crystal & symmetry & case & lab value & method & theoretical band gap [eV] \\
\hline
Ta3VC2 & P63/mmc & - & - & revTPSS & 0.00 \\
ordered K$_{0.4}$Na$_{0.6}$F & No. 139 & - & - & DFT-HSE06 & 8.02 \\
ScYO$_3$ & No. 167 & - & ScYO3 (amorphous): band gap 6.0 eV (film) & HSE06+D3(BJ) & 4.95 \\
rock-salt BaO & Fm-3m & - & band gap 3.8 eV & DFT-PBEsol & 1.88 \\
ordered Sr$_{0.5}$Ca$_{0.5}$SnO$_3$ & No. 225 & - & - & HSE03 & 2.95 \\
ZrSi$_2$N$_4$ & No. 6 & -3.6% uniaxial strain along [010] & - & DFT (LDA) & 1.65 \\
AlB4N5 & R3m & -2% biaxial strain in the (10-10) plane & - & DFT-PBE & 2.65 \\
ScNbN$_2$Br$_2$ & No. 187 & - & - & DFT-PBEsol & 0.00 \\
2H-tungsten(IV) selenide & No. 194 & +4.5% biaxial strain in the (0001) plane & unstrained WSe2 (layer-type, P63/mmc): band gap 1.2 eV & DFT-PBE & 0.59 \\
PbTaTe3 & P63/mmc & - & - & DFT-PBE & 0.00 \\
ordered In$_{0.5}$Al$_{0.5}$P$_{0.5}$As$_{0.5}$ & No. 25 & at 1 GPa & - & DFT-HSE06 & 1.68 \\
orthorhombic dicalcium silicide & No. 62 & +5.4% shear strain between [100] and [010] & unstrained Ca2Si (Pnma): band gap 0.9 eV (298 K) & GW (G0W0 from PBE) & 0.61 \\
diantimony tritelluride & - & 2D form, -1.6% uniaxial strain along a shortest lattice vector & - & DFT-PBE & 0.70 \\
CsBr2F & P4/mmm & - & - & DFT-PBEsol & 1.73 \\
Mo2Ni3Ag3 & Pm & +3% shear strain between [010] and [100] & - & DFT-PBEsol & 0.00 \\
LaBrCl2 & Pm & +1.5% uniaxial strain along [100] & - & PBE0@PBE & 6.85 \\
In$_2$Al$_4$As$_4$BiP & No. 156 & - & - & DFT-r2SCAN & 0.00 \\
W2SSe3 & P21/m & - & - & HSE06@PBE & 1.37 \\
Zn2AsBr & R3m & +0.75% shear strain between [0001] and [1-100] & - & DFT (LDA) & 0.00 \\
strontium lanthanum ruthenium oxide (Sr2LaRuO6) & R-3, no. 148 & - & - & DFT-PBEsol & 0.29 \\
TaW2Co8Ni & Pmm2 & - & - & DFT-PBEsol & 0.00 \\
PtSe & No. 216 & - & - & HSE03 & 0.00 \\
Ta$_2$NbMoC$_4$ & No. 12 & -0.75% biaxial strain in the (100) plane & - & DFT-PBEsol & 0.00 \\
FeSi-type ruthenium monosilicide & No. 198 & - & band gap 0.26 eV (electrical transport) & DFT-PBE & 0.23 \\
sinoite (disilicon dinitride oxide) & - & +4.5% shear strain between [001] and [100] & - & HSE06@PBE & 6.37 \\
FeNbAs$_2$Cl$_2$ & No. 187 & spins alternating (0001) planes & - & DFT-PBEsol & 0.00 \\
ordered InTe$_{0.25}$Se$_{0.25}$S$_{0.5}$ & No. 156 & - & - & HSE06@PBE & 0.83 \\
Na$_2$AgBi$_3$S$_6$ & No. 12 & +1% biaxial strain in the (001) plane & - & DFT (LDA) & 0.73 \\
Cd$_5$ZnTe$_6$ & No. 12 & - & - & DFT-r2SCAN & 0.00 \\
TiCl4 & P2/c & on the lattice of HfCl4 & - & DFT (LDA) & 2.27 \\
MgSn$_3$O$_4$ & No. 8 & +1.2% uniaxial strain along [001] & - & PBE+D3 & 1.18 \\
KCsClI & P4/mmm & at 2 GPa & - & DFT-PBEsol & 4.02 \\